WC predicts that Zn₂LiNaK₂Te₄ (space group C222, #21) has a cell volume per atom of 28.6 Å3/atom.
HSE gives the Cu-Sn compound CuSn₂ (space group Fm3̄m, #225) a cell volume per atom of 22.5 Å3/atom.
r²SCAN predicts that the potassium erbium telluride KErTe₂ (space group R3̄m, #166) (remark: doubtful: the cell isn't fully relaxed) has a cell volume per atom of 35.5 Å3/atom. Experimentally, it has a volume of 34.06 Å³/atom (diffraction).
WC gives the Rb-Sr-Mg compound RbSrMg₄ (space group F4̄3m, #216) a cell volume per atom of 32.6 Å3/atom.